Computed values

| Crystal | Space group | Case | Method | Result | expt. |
|---|---|---|---|---|---|
| BaIrAl<sub>3</sub> | Imma, no. 74 | - | r2SCAN+rVV10 | volume 22.1 Å^3/atom | - |
| Sc3GeSe2 | Fddd | - | r2SCAN+rVV10 | shear elastic modulus 58 GPa; modulus of elasticity 142 GPa | - |
| Ti<sub>7</sub>RuS<sub>24</sub> | Cm, no. 8 | - | hybrid DFT (HSE06) | calculated band gap 1.42 eV | - |
| C15 YNi<sub>2</sub> (211) | - | spin polarization neglected | DFT (r2SCAN) | surface energy 1.69 J/m2 | - |
| Ba<sub>3</sub>La<sub>4</sub>O<sub>9</sub> | R3, no. 146 | - | DFT (r2SCAN) | calculated density 5.83 g cm⁻³; decomposition energy ΔE<sub>d</sub> (compound minus competing phases) 55 meV/atom; cohesive energy 6.26 eV per atom | - |
| Tl<sub>2</sub>ThTe<sub>3</sub> (001) | C2/m, no. 12 | - | DFT (r2SCAN) | E<sub>vac</sub> − E<sub>VBM</sub> 4.41 eV | - |
| BaCd<sub>2</sub>O<sub>3</sub> | Pmmn, no. 59 | - | DFT (r2SCAN) | calculated band gap 0.94 eV | - |
| CoMnSb<sub>2</sub>O<sub>6</sub> | C2/c, no. 15 | - | r2SCAN+U | calculated density 6.24 g cm⁻³; decomposition energy ΔE<sub>d</sub> (compound minus competing phases) 180 meV/atom | - |
| Pd<sub>72</sub>GeSi<sub>23</sub> | P1, no. 1 | - | DFT (r2SCAN) | total magnetic moment per atom 0.00 Bohr magnetons per atom | - |
| In2AsSe | P-3m1 | no spin | r2SCAN+rVV10 | calculated density 5.47 g cm⁻³; cohesive energy 3.22 eV per atom | - |
| Ti2VIn | P4/mmm | - | DFT (r2SCAN) | total magnetic moment per atom 0.00 Bohr magnetons per atom | - |
| K<sub>2</sub>Mo<sub>9</sub>Se<sub>9</sub> | P6<sub>3</sub>/m, no. 176 | - | DFT (r2SCAN) | total magnetic moment per atom 0.00 Bohr magnetons per atom | - |
| FeZrCl<sub>6</sub> | P-31c, no. 163 | - | r2SCAN+rVV10 | sliding barrier ΔE<sub>slide</sub> 1.09 meV/Å^2; energy barrier for interlayer sliding at the more resistant gap if two exist 1.12 meV/Å^2 | - |
| ZrNiSn half-Heusler | - | - | hybrid DFT (HSE06) | calculated lowest direct bandgap 1.23 eV; calculated electronic band gap E<sub>g</sub> with SOC included 0.59 eV | smallest direct gap 1.0 eV (half-Heusler, single crystal, optical reflectivity with Kramers-Kronig analysis), band gap 0.5 eV (half-Heusler, single crystal, angle-resolved photoemission spectroscopy) |
| Fe<sub>4</sub>Ni<sub>5</sub>Zn | Pmmm, no. 47 | neutral Ni-site vacancy (VNi) | DFT (r2SCAN) | vacancy-induced change in total magnetic moment -0.29 μ_B | - |
| CuAlOSe | P4/nmm, no. 129 | - | hybrid DFT (HSE06) | calculated band gap 0.00 eV | - |
| NbGaSi (110) | Fdd2, no. 43 | - | DFT (r2SCAN) | electron work function 4.40 eV | - |
| Cu<sub>2</sub>BeSnTe<sub>4</sub> | I-4, no. 82 | - | DFT (r2SCAN) | formation energy -0.25 eV per atom | - |
| La<sub>8</sub>Sc<sub>7</sub>AlO<sub>24</sub> (201) | P-1, no. 2 | - | DFT (r2SCAN) | surface energy 1.22 J/m2 | - |
| Pt<sub>15</sub>AgB<sub>16</sub> | Cm, no. 8 | - | DFT (r2SCAN) | calculated density 14.27 g cm⁻³; decomposition energy ΔE<sub>d</sub> (compound minus competing phases) 53 meV/atom; cohesive energy 6.00 eV per atom; electronic DOS g(E<sub>F</sub>) 0.14 per eV per atom | - |
| HgBiAs | P3m1, no. 156 | - | DFT (r2SCAN) | formation energy 0.05 eV per atom | - |
| Pd<sub>15</sub>TiSe<sub>32</sub> (011) | P1, no. 1 | - | DFT (r2SCAN) | surface energy 0.41 J/m2 | - |
| A15 Ti3Ir | Pm-3n | (100) surface | DFT (r2SCAN) | surface energy 2.23 J/m2 | - |
| BiNbO<sub>4</sub> | Cmc2<sub>1</sub>, no. 36 | - | hybrid DFT (HSE06) | formation energy -2.12 eV per atom | - |